First-principles data

Task: estimate the GGA-PBEsol result for tetragonal MgZnSi$_2$P$_4$ (I$\bar{4}$).
Answer: volume 19.7 Å³/atom

Q: What does DFT-LDA give for tetragonal CuAuHgSiSe$_4$ (I$\bar{4}$)?
A: The volume is 22.8 Å³/atom.

Task: estimate the r²SCAN result for monoclinic Na$_2$Ga$_2$Se$_3$Te (C2).
Answer: volume 28.1 Å³/atom

Q: What does optPBE-vdW give for monoclinic CdHgZn$_3$S$_3$Te$_2$ (Cm)?
A: The volume is 26.3 Å³/atom.

Task: estimate the r²SCAN-L result for orthorhombic YGeBi (Cmcm).
Answer: volume 25.6 Å³/atom

Task: estimate the PET-OMAD-S (machine-learned potential) result for tetragonal Sc$_4$SiSe$_3$ (I4/mmm) (+1% uniaxial strain along [100]).
Answer: volume 19.9 Å³/atom

Q: What does GGA-PBEsol give for BaCdSn (Imm2)?
A: The volume is 30.5 Å³/atom.

Q: What does PET-OMAD-S (machine-learned potential) give for monoclinic P$_2$Se$_3$ (diphosphorus triselenide) (P2$_1$/m)?
A: The volume is 21.3 Å³/atom.

Task: estimate the CHGNet 0.3.0+D3(BJ) (machine-learned potential) result for gamma-InSe (R3m) (-3% uniaxial strain along [1-100]).
Answer: volume 28.8 Å³/atom

Q: What does optPBE-vdW give for triclinic Ti$_2$Sn$_2$Te$_3$SSe$_4$ (P1)?
A: The volume is 33.0 Å³/atom.

Task: estimate the PET-OMAD-S (machine-learned potential) result for cubic Sc$_6$B$_2$InSn (Fm$\bar{3}$m).
Answer: volume 19.7 Å³/atom

Task: estimate the SG4 result for HfNiCuSi2 (I-4m2).
Answer: volume 13.5 Å³/atom

Task: estimate the r²SCAN result for orthorhombic TiW$_2$Ru (Immm).
Answer: volume 15.2 Å³/atom

Task: estimate the PET-OMAD-S+D3(BJ) (machine-learned potential) result for rhombohedral Ga$_7$Sb$_5$As$_2$ (R3m).
Answer: volume 25.9 Å³/atom

Task: estimate the PET-OMat-S (machine-learned potential) result for Zn4GaGe (Pmmm) (remark: doubtful: it relaxed to a cell whose proportions differ from the given one's by over 8%).
Answer: volume 17.1 Å³/atom

Q: What does GGA-PBEsol give for monoclinic Rb$_2$LuScS$_4$ (P2/m)?
A: The volume is 24.4 Å³/atom.

Task: estimate the GGA-PBEsol result for rhombohedral perovskite BiAlO$_3$ (+2.4% biaxial strain in the (11-20) plane).
Answer: volume 11.4 Å³/atom

Q: What does r²SCAN+D3(BJ) give for Ge3N4 (P31c) (+1.2% uniaxial strain along [11-20])?
A: The volume is 12.4 Å³/atom.

Q: What does SevenNet-0 (machine-learned potential) give for trigonal CsScS$_2$O$_8$ (P$\bar{3}$m1)?
A: The volume is 18.0 Å³/atom.

Task: estimate the HSE result for YNi2Ge (R-3m).
Answer: volume 16.4 Å³/atom

Q: What does N12 give for rock-salt TaC (Fm-3m) (+0.8% biaxial strain in the (110) plane)?
A: The volume is 10.8 Å³/atom.
When unstrained TaC (Fm-3m) is measured, the volume is 11.04 Å³/atom (diffraction).

Q: What does Stillinger-Weber (force field) give for tetragonal Cd$_4$SSe$_2$Te (I$\bar{4}$2m)?
A: The volume is 28.4 Å³/atom.

Task: estimate the PBEsol+D3(BJ) result for hexagonal lanthana (P$\bar{3}$m1) (+3% uniaxial strain along [11-20]).
Answer: volume 15.6 Å³/atom
Measurements on unstrained La2O3 (Ia-3) find a volume of 18.62 Å³/atom (diffraction).

Q: What does WC give for tetragonal BeGaAlSe$_4$ (I$\bar{4}$) (-1.6% biaxial strain in the (001) plane)?
A: The volume is 21.7 Å³/atom.